Computed values

r2SCAN+rVV10 gives Mg₂CdO₃ (P3̄m1, No. 164) a total magnetic moment per atom of 0.0 μB per atom.
r2SCAN meta-GGA gives La₅Pb₃C (P6₃/mcm, No. 193) (remark: the magnetic order is undecided) a total magnetic moment per atom of 0.1 μB per atom.
r2SCAN meta-GGA gives La₂Ir₂Ge (C2/c, No. 15) a total magnetic moment per atom of 0.0 μB per atom.
r2SCAN meta-GGA gives MnFe₆Ga₆ (Immm, No. 71) a total magnetic moment per atom of 1.3 μB per atom.
r2SCAN meta-GGA gives La2CuAu2 (C2/m) a total magnetic moment per atom of 0.0 μB per atom.
r2SCAN+rVV10 predicts that perovskite LaTiO₃ (Pnma, No. 62) has a total magnetic moment per atom of 0.0 μB per atom. In the lab, LaTiO3 (phase not stated) shows a saturation moment per atom of 0.0014 μB (4.2 K, weak ferromagnet).
r2SCAN+rVV10 predicts that BaSF (C2/m) has a total magnetic moment per atom of 0.0 μB per atom.
r2SCAN meta-GGA gives Mn₅Sn₇ (I4mm, No. 107) (remark: the magnetic order is undecided) a total magnetic moment per atom of 0.9 μB per atom.
r2SCAN meta-GGA predicts that YPd₂Sn (Pna2₁, No. 33) has a total magnetic moment per atom of 0.0 μB per atom.
r2SCAN+rVV10 gives ZnSiBi₂ (I4̄2d, No. 122) a total magnetic moment per atom of 0.0 μB per atom.
r2SCAN meta-GGA predicts that ordered Sc₀.₂₅In₀.₇₅N (Cm, No. 8) has a total magnetic moment per atom of 0.0 μB per atom.
r2SCAN meta-GGA gives Ti₃MnCo₄ (Im3̄m, No. 229) a total magnetic moment per atom of 0.8 μB per atom.
r2SCAN+U gives Li₄Sn₅O₁₂ (C2/c, No. 15) a total magnetic moment per atom of 0.0 μB per atom.
r2SCAN+U gives CoP₂O₇ (P2₁/c, No. 14) (remark: the magnetic order is undecided) a total magnetic moment per atom of 0.1 μB per atom.
r2SCAN+rVV10 predicts that ScSb₃S₆ (R3̄, No. 148) has a total magnetic moment per atom of 0.0 μB per atom.
r2SCAN meta-GGA predicts that Mg₂NiTa₂O₈ (C2/c, No. 15) (remark: the magnetic order is undecided) has a total magnetic moment per atom of 0.2 μB per atom.
r2SCAN+rVV10 predicts that PtAsP (P2₁3, No. 198) has a total magnetic moment per atom of 0.0 μB per atom.
r2SCAN meta-GGA gives NdRe₂Ge₂ (Imma, No. 74) (remark: 4f moments left out) a total magnetic moment per atom of 0.0 μB per atom.
HSE06 hybrid DFT gives MnAlF5 (Cmcm) a total magnetic moment per atom of 0.0 μB per atom.
r2SCAN+U gives ilinskite (NaCu₅O₂(SeO₃)₂Cl₃) a total magnetic moment per atom of 0.0 μB per atom.
r2SCAN meta-GGA gives Sr₄Cd₂N (I4₁/amd, No. 141) a total magnetic moment per atom of 0.0 μB per atom.
HSE06 hybrid DFT predicts that ordered CuInTe₀.₅S₁.₅ (C2, No. 5) has a total magnetic moment per atom of 0.0 μB per atom.
r2SCAN+U predicts that FeGaO₃ (R3̄, No. 148) has a total magnetic moment per atom of 0.0 μB per atom. Experiment gives FeGaO3 (orthorhombic Pc2_1n, Pna21) a saturation moment per atom of 0.09 μB (ceramic, 5 K, vibrating sample magnetometry).
r2SCAN meta-GGA gives GdTeCl (Pmmn, No. 59) a total magnetic moment per atom of 0.0 μB per atom.